Simulation summary

rVV10 gives tetragonal NiCoS₂ in P4̄m2, #115 (under uniaxial strain of +0.5% in the [100] direction) a volume per atom of 16.7 A^3/atom. PET-OMAD-S (machine-learned potential) predicts that tetragonal TiPd₂ in I4/mmm, #139 has a lowest ω_opt(Γ) (< 0 if imaginary) of 141.4 cm^-1. Experimentally, unstrained NiAl (Pm-3m) has a volume of 11.96 Å³/atom (diffraction). GGA-PBEsol predicts that B2 nickel monoaluminide in Pm3̄m, #221 (under uniaxial strain of -1% in the [110] direction) has a volume per atom of 11.7 A^3/atom. r²SCAN gives tetragonal CsK₄CuO₂Se in P4/mmm, #123 a static k value of 8.1. MACE-MPA-0 (machine-learned potential) predicts that NaCrTiS4 in Cm has a lowest ω_opt(Γ) (< 0 if imaginary) of 47.59 cm^-1. MS0 predicts that rhombohedral Hf₂V₃Ag in R3̄m, #166 has a near-Fermi-level density of states (DOS, window half-width ≈ 0.2 eV) of 1.048 states/eV per atom. SevenNet-0 (machine-learned potential) predicts that hexagonal TaAuZn₄ in P6/mmm, #191 has a formation energy of -0.13 eV atom⁻¹. SevenNet-0 (machine-learned potential) gives Cs3AgTe in P63/m (-1% uniaxial strain along [0001]) an energy difference ΔE with respect to the unstrained lattice of 0.398 meV per atom and a σ (uniaxial, tension positive) of -0.252 GPa. r²SCAN predicts that trigonal NbPt₂SSe₅ in P3m1, #156 (remark: doubtful: it includes the strain energy of another functional's geometry) has a formation energy of -0.60 eV atom⁻¹. HSEsol gives rhombohedral Ba₂AuCu in R3m, #160 (uniaxial strain ∥ [11̄00]: +2.4%, transverse dimensions constant) a near-Fermi-level density of states (DOS, window half-width ≈ 0.2 eV) of 0.501 states/eV per atom, a mean Fermi speed of 3.890 10⁵ m/s, an energy difference ΔE with respect to the unstrained lattice of 3.158 meV per atom and a σ (uniaxial, tension positive) of 1.115 GPa. HISS gives monoclinic Ba₆Sn₂PbGe₃ in C2, #5 a volume per atom of 36.6 A^3/atom. As measured, NiO (R-3m) has a = 4.18 Å (NaCl type, rhombohedrally distorted) and a density of 6.79 g/cm³ (trigonal, 296 K, X-ray density). GGA-PBEsol predicts that rhombohedral nickel oxide (NiO) in R3̄m, #166 has a cell length a of 2.923 angstrom, a c-axis length of 7.087 angstrom, a mass per unit volume of 7.095 g cm⁻³, an average distance from each atom to its closest neighbor of 2.060 angstrom, a minimum first-shell distance around Ni of 2.060 angstrom and a longest Ni–X distance (X = first-shell neighbor) of 2.060 angstrom. HSE06 predicts that trigonal CaBe₂P₂ in P3̄m1, #164 (same cell size and shape as SrBe₂P₂) has a calculated band-gap energy of 1.56 eV. HSE06 gives Rb2AgF5 in P4/mmm a volume per atom of 20.8 A^3/atom. r²SCAN gives Co2PdSn4 in R-3m (+2.25% biaxial strain in the (0001) plane, other dimensions held) (remark: without LO-TO splitting) a highest-frequency Γ mode without LO–TO splitting of 190 cm^-1. r²SCAN predicts that hexagonal LaRh₂Zn₃ in P6/mmm, #191 (under uniaxial strain of +2% in the [11̄00] direction) (remark: without LO-TO splitting) has a highest-frequency Γ mode without LO–TO splitting of 241 cm^-1.